{"compound": "Co9Cu2O11", "space_group": "P-1", "method": "r2SCAN", "formation energy [eV per atom]": -1.00}
{"compound": "Mo3S4", "space_group": "Amm2", "method": "r2SCAN", "volumetric mass density [g/cc]": 5.34, "formation energy with respect to competing phases [meV atom⁻¹]": 98, "crystal binding energy relative to isolated atoms [eV per atom]": 4.84, "DOS at the Fermi level [per eV per atom]": 0.14, "experimental value": "Mo3S4 (R-3): density = 5.2 g/cm³ (X-ray density from lattice parameters)"}
{"compound": "TlCsF3", "space_group": "C2/m", "method": "r2SCAN+rVV10", "magnetic moment [Bohr magnetons per atom]": 0.00}
{"compound": "C4HNBr3", "space_group": "P-1", "method": "r2SCAN+D4", "formation energy [eV per atom]": 0.37}
{"compound": "CuK2F4", "space_group": "I4/mmm", "method": "r2SCAN+rVV10", "V/N [Å3/atom]": 15.0, "experimental value": "volume = 15.64 Å³/atom (diffraction)"}
{"compound": "Ir2MgP2", "space_group": "P3121", "method": "r2SCAN", "magnetic moment [Bohr magnetons per atom]": 0.00}
{"compound": "Nb7Li2O11", "space_group": "P-3m1", "method": "r2SCAN", "formation energy [eV per atom]": -2.50}
{"compound": "IrBi2", "space_group": "P21/c", "method": "r2SCAN", "formation energy [eV per atom]": 0.00}
{"compound": "baddeleyite-type LuOF", "method": "G0W0 with spin-orbit coupling", "calculated bandgap energy [eV]": 7.27}
{"compound": "CuNaGe", "space_group": "Cmcm", "method": "the learned potential PET-MAD, at its own relaxed structure and not DFT's", "MLIP-relaxed volume [Å3/atom]": 16.70, "energy of formation ΔEf from a machine-learned interatomic potential [eV per atom]": -0.055, "energy above competing phases from a machine-learned potential [meV atom⁻¹]": 89}
{"compound": "Al2ZnSe2S2", "space_group": "C2", "method": "HSE06", "formation energy [eV per atom]": -1.07}
{"compound": "Nb4TcSi3", "space_group": "I4/mcm", "method": "r2SCAN", "formation energy [eV per atom]": -0.68}
{"compound": "Au2MgGd", "space_group": "Fm-3m", "method": "PBE", "V/N [Å3/atom]": 21.5}
{"compound": "AuCrS2", "space_group": "R-3m", "method": "r2SCAN", "V/N [Å3/atom]": 19.3, "experimental value": "AuCrS2 (R3m): volume = 18.78 Å³/atom (diffraction)"}
{"compound": "ScGdSb", "space_group": "P4/nmm", "method": "r2SCAN+rVV10", "formation energy [eV per atom]": -1.01}
{"compound": "RuUB4", "space_group": "Cmmm", "method": "PBE", "magnetic moment [Bohr magnetons per atom]": 0.00}
{"compound": "Cu2CaS2", "space_group": "I41/amd", "method": "DD-r2SCANH with spin-orbit coupling", "calculated bandgap energy [eV]": 3.00}
{"compound": "NaOH", "space_group": "Fddd", "method": "PBE", "formation energy [eV per atom]": -1.29, "experimental value": "NaOH (α, Cmcm): formation enthalpy = -426.6 kJ/mol, or -1.474 eV/atom (298 K)"}
{"compound": "LiMn3O4", "space_group": "C2/m", "method": "r2SCAN+U", "max. atomic moment [Bohr magnetons]": 4.20, "saturation magnetization [T]": 0.07, "absolute spin polarisation at the Fermi level [%]": 3, "energy of the lowest non-ferromagnetic order relative to the ferromagnetic state [meV per magnetic atom]": -39}
{"compound": "AlCuP2Se6", "space_group": "P1", "method": "r2SCAN+rVV10", "magnetic moment [Bohr magnetons per atom]": 0.00}
{"compound": "Mn2Sr3Li4N6", "space_group": "C2/m", "method": "r2SCAN", "V/N [Å3/atom]": 12.4}
{"compound": "Ge2SeS", "space_group": "R3m", "method": "DD-RSH-CAM with spin-orbit coupling", "calculated bandgap energy [eV]": 0.42, "experimental value": "Ge2SeS (alloy, Pnma): band gap = 1.28 eV (optical absorption)"}
{"compound": "Li5CN3", "space_group": "P-6m2", "method": "HSE06", "calculated direct band gap [eV]": 3.74}
{"compound": "Zn3Mg2S5", "space_group": "C2", "method": "HSE06", "calculated bandgap energy [eV]": 3.81}